DFT results

rev-vdW-DF2 gives Ge2BiSb3Te8 (Pm) an atomic volume of 31.5 Å³/atom.
PET-OMat-S (machine-learned potential) predicts that SrRuO3 (Imma) (-2% biaxial strain in the (010) plane) has an atomic volume of 12.1 Å³/atom. Measurements on unstrained SrRuO3 (Pnma) find a volume of 12.08 Å³/atom (diffraction).
vdW-DF-cx predicts that Ba3LaTa4Ir4 (I4mm) has an electronic DOS in a window of about ±0.4 eV centered on the Fermi energy of 0.927 states/eV per atom.
PBEsol+DMFT predicts that BaMoPO6 (P312) has a largest lasting magnetic moment of any d shell in the paramagnetic regime of 0.906 μ_B and an instantaneous d-shell moment (maximum over sites) of 1.653 μ_B.
SevenNet-0 (machine-learned potential) predicts that TiTa5NiPt (Pmm2) has a formation enthalpy of -0.24 eV/atom.
DFT (r2SCAN) gives the Ti-Fe compound Ti2Fe (I4/mmm) ((110) in-plane biaxial strain of +0.5%) an atomic volume of 14.1 Å³/atom.
hybrid DFT (HSE06) predicts that Cs2SnBrCl3I2 (Fmm2) has a calculated band gap of 2.35 eV.
PBEsol+DMFT predicts that the Pd-Cu-Au compound Pd4CuAu (C2/m) has a largest lasting magnetic moment of any d shell in the paramagnetic regime of 0.090 μ_B, an instantaneous d-shell moment (maximum over sites) of 0.666 μ_B and a mass enhancement m*/m of 1.129.
DFT-PBEsol predicts that Ge13C (Imm2) (cell parameters taken from Si13C) has an electronic DOS in a window of about ±0.4 eV centered on the Fermi energy of 0.071 states/eV per atom.
GAM predicts that C5H9Br4Hg2NO2 (P1) has a hole effective mass mh* harmonically averaged over directions of 1.706 m₀.
N12 predicts that ZnInPTe (R3m) has a bulk modulus K of 58 GPa.
SevenNet-0 (machine-learned potential) predicts that LaPtSi2 (lanthanum platinum silicide) (Cmcm) has an atomic volume of 19.9 Å³/atom.
rev-vdW-DF2 gives Cu2VTe3 (P21/m) a magnetic moment of 0.21 μB per atom.
hybrid DFT (HSE06) gives CdY2Cu2 (P4/mbm) a calculated band gap of 0.00 eV.
DFT-PBEsol gives the V-W compound VW8 (I4/mmm) (shear strain of +5.4% between the [100] and [001] directions) an electronic DOS in a window of about ±0.2 eV centered on the Fermi energy of 0.409 states/eV per atom, an E_strained − E_unstrained of 19.62 meV/atom and a τ_shear of 7.593 GPa.
DFT (LDA) predicts that an atomically thin sheet of PbFI (uniaxially strained in-plane by +1%, normal to a shortest lattice vector) has a frequency of the lowest Γ-point optical mode (negative values denote imaginary frequencies) of 42.65 cm⁻¹.
DFT-PBEsol gives MgZrTe2 (magnesium zirconium telluride) (P63/mmc) (at a pressure of 1 GPa) (remark: doubtful: the gap is so narrow that the bands may be inverted) an electron effective mass m* of 0.59 m₀.
DFT (r2SCAN) predicts that WGaP (C2) (+3% biaxial strain in the (001) plane) has an atomic volume of 15.0 Å³/atom.
DFT-PBEsol predicts that spinel magnesium scandium sulfide (under uniaxial strain of +3% in the [001] direction) has a frequency of the lowest Γ-point optical mode (negative values denote imaginary frequencies) of 85.46 cm⁻¹, a one-third of the trace of the high-frequency dielectric tensor of 6.618 and a zero-frequency electronic refractive index (directional average) of 2.572.
EAM (force field) predicts that ZrTi7Au2Ag2 (I4mm) (+2.25% biaxial strain in the (001) plane) (remark: doubtful: it relaxed to a cell whose proportions differ from the given one's by over 8%) has an E_strained − E_unstrained of 3.160 meV/atom and a mean in-plane stress (negative in compression) of 1.096 GPa.
DFT (r2SCAN) predicts that B1 yttrium monoselenide (under uniaxial strain of -1.6% in the [001] direction) has a volumetric mass density of 5.907 g/cc, a mean nearest-neighbour distance of 2.834 Å, a minimum distance from Y to its nearest neighbors of 2.834 Å, a maximum first-shell bond length around yttrium of 2.886 Å and an average transverse strain of 0.192 %.
hybrid DFT (HSE06) gives TaAg5Zn4 (P4/mmm) a formation enthalpy of 0.04 eV/atom.
DFT-PBEsol gives Ca2LuAgTe4 (calcium lutetium silver telluride) (P2/m) (remark: doubtful: the gap is so narrow that the bands may be inverted) an electron effective mass m* of 0.31 m₀.
r2SCAN+D3(BJ) predicts that C12H8AgN5O3 (C2) (at a pressure of 1 GPa) has a maximum first-shell bond length around hydrogen of 1.082 Å and a relative change in volume ΔV/V0 of -5.660 %.